Formula; Space group; System; Functional; Remark; Result; experimental value
GeSc4Se2Te; P2/m; -; MACE-MPA-0 (machine-learned potential); -; softest optical mode frequency at q = 0 (negative if unstable) 73.19 cm⁻¹; -
Al4Mg4Mn3Ru; Immm; -; MACE-MPA-0 (machine-learned potential); -; ΔHf 0.0 eV atom⁻¹; -
CsAlSi; P63/mmc; -; revPBE0; -; computed band gap 1.3 eV; -
AlFe2Ni2; R-3m; -; DFT-r2SCAN; -; softest optical mode frequency at q = 0 (negative if unstable) 181.9 cm⁻¹; -
CdPPt5; P4/mmm; -; SCAN; -; near-Fermi-level density of states (DOS, window half-width ≈ 0.2 eV) 0.389 states/eV per atom; -
Fe5W3; P4/mmm; -; DFT-r2SCAN; -; magnetization M 1.3 μ_B/atom; -
AlInNa2S3Se; P1; -; DFT-PBEsol; -; total (electronic + ionic) dielectric constant 8; -
Bi4O7; P-1; +3% biaxial strain in the (100) plane; DFT-PBEsol; -; cell volume per atom 16 Å³/atom; unstrained Bi4O7 (P-1): volume = 15.47 Å³/atom (diffraction)
Ta2ZnAl; Amm2; +3% biaxial strain in the (001) plane; DFT-HSE06; -; "near-Fermi-level density of states (DOS, window half-width ≈ 0.2 eV) 0.336 states/eV per atom; Fermi-surface average of vF 4.844 10⁵ m/s; energy difference ΔE with respect to the unstrained lattice 29.95 meV/atom; mean in-plane normal stress in the tension-positive convention 9.502 GPa"; -
B2InSeZr4; P-6m2; -; WC; -; computed band gap 0.0 eV; -
NaYRuH6; F-43m; -2.4% biaxial strain in the (111) plane, other dimensions held; PBEsol+DMFT; -; "largest lasting magnetic moment of any d shell in the paramagnetic regime 0.000 μ_B; largest unscreened (instantaneous) d-shell local moment 1.277 μ_B"; -
NbRh2; Cmcm; on the lattice of WRh2; DFT-r2SCAN; -; near-Fermi-level density of states (DOS, window half-width ≈ 0.2 eV) 0.854 states/eV per atom; -
InMg6Sn; P4/mmm; -; HSE03; -; near-Fermi-level density of states (DOS, window half-width ≈ 0.2 eV) 0.299 states/eV per atom; -
PdSb2; Pnnm; -; SCAN+rVV10; -; cell volume per atom 23 Å³/atom; PdSb2 (Pa-3): volume = 22.45 Å³/atom (diffraction)
PbSSeSn; P2/m; -; LAK; -; cell volume per atom 29 Å³/atom; -
CaCl6CsSb; P312; -; DFT-r2SCAN; -; computed Eg^dir 3.908 eV; -
Cd4MgS5; I-4m2; -; DFT-r2SCAN; -; cell volume per atom 25 Å³/atom; -
Cd3MgSTe3; R3m; -; TM; -; electron effective mass 0.14 mₑ; -
HgIn2Se4; P-42m; -; HSE12; -; computed band gap 1.8 eV; HgIn2Se4 (I-4): band gap = 1.58 eV (experimental column of Table 2)
Au5PZr; P4/mmm; -; DFT-HSE06; -; cell volume per atom 19 Å³/atom; -
RbNa2TaSe4; I-42m; at 4 GPa; DFT-r2SCAN; -; "cell parameter a 7.317 Å; unit cell dimension c 8.191 Å; calculated density 4.757 g/cm^3; mean nearest-neighbour distance 2.608 Å; distance from sodium to the closest atom in its first coordination shell 2.757 Å; maximum first-shell bond length around sodium 2.757 Å"; -
S2Se3TeZn6; P1; under uniaxial strain of +0.75% in the [001] direction; Stillinger-Weber (force field); -; "energy difference ΔE with respect to the unstrained lattice 0.354 meV/atom; axial stress under uniaxial loading (tensile positive) 0.678 GPa"; -
SSc2; P-3m1; -; SevenNet-l3i5 (machine-learned potential); without LO-TO splitting; highest optical phonon frequency at Γ 293 cm⁻¹; -
As2BaLaNi2; P-3m1; -; SevenNet-l3i5 (machine-learned potential); -; "GH 26.91 GPa; modulus of elasticity (Hill average) 72.08 GPa; C11 117.2 GPa; C12 66.79 GPa; C13 52.88 GPa; C33 99.10 GPa"; -